compound, space group, case, functional, volume [Å^3/atom], measured
SnPbSeTe, "Pm, #6", -, r2SCAN+rVV10, 31, -
IrPtSi₂, "P2₁/m, #11", -, DFT (PBE), 15, -
MnFePtNi₉, "P3m1, #156", under biaxial strain of -2.4% in the (0001) plane, DFT (PBEsol), 11, -
HoFe3B4O12, R32, -, PBE+U, 10, -
MgCu₃S₄, "P4mm, #99", under 4 GPa pressure, SevenNet-l3i5 (machine-learned potential), 17, -
Ni3GeSi2, Pm, -, r2SCAN meta-GGA, 12, -
Ag₃Ni₃Sn₂, "P4mm, #99", -, DFT (PBEsol), 15, -
hexagonal lanthanum trichloride, -, -, PET-MAD-S 1.6 (machine-learned potential), 27, -
ordered Hf₀.₅Zr₀.₂₅Ti₀.₂₅O₂, "C222, #21", uniaxial strain ε = +0.8% along [001], DFT (PBEsol), 13, -
AuAg₂CuIn₁₂, "Pmm2, #25", under biaxial strain of +1.6% in the (100) plane, PET-OMat-S (machine-learned potential), 26, -
ordered W₀.₅Mo₀.₅SSe, "P-6m2, #187", under biaxial strain of -0.5% in the (0001) plane, PBE+D3(BJ), 18, -
Cs₂HgF₄, "I4/mmm, #139", -, SevenNet-0+D3(BJ) (machine-learned potential), 23, -
B2 TaRu, -, -, revPBE, 16, volume = 16.19 Å³/atom (diffraction)
GaAl3P2Sb2, P-4m2, +3% biaxial strain in the (001) plane, SevenNet-l3i5 (machine-learned potential), 26, -
half-Heusler ScPtSb, "F-43m, #216", -, CHGNet 0.3.0 (machine-learned potential), 22, -
ScCu₂InO₄, "P-3m1, #164", under biaxial strain of +1.5% in the (0001) plane, MACE-MPA-0 (machine-learned potential), 14, -
LaLi2ScO4, C2/m, at 10 GPa, SevenNet-l3i5 (machine-learned potential), 11, -
LuAgTa₄O₁₂, "P-1, #2", -, DFT (PBEsol), 13, -
CdZnNI, "R3m, #160", -, r2SCAN meta-GGA, 19, -
In₃BP₃Sb, "P3m1, #156", -, DFT (PBEsol), 24, -
Be₂Zn₃SeTe₄, "Imm2, #44", -, DFT-LDA, 24, -
PtZnGe₂, "P-3m1, #164", -, r2SCAN meta-GGA, 18, -
face-centered cubic zinc metal, -, -, LAK, 15, Zn (P63/mmc): volume = 15.21 Å³/atom (diffraction)
L11 PtCu, R-3m, -0.5% biaxial strain in the (0001) plane, DFT (PBE), 14, -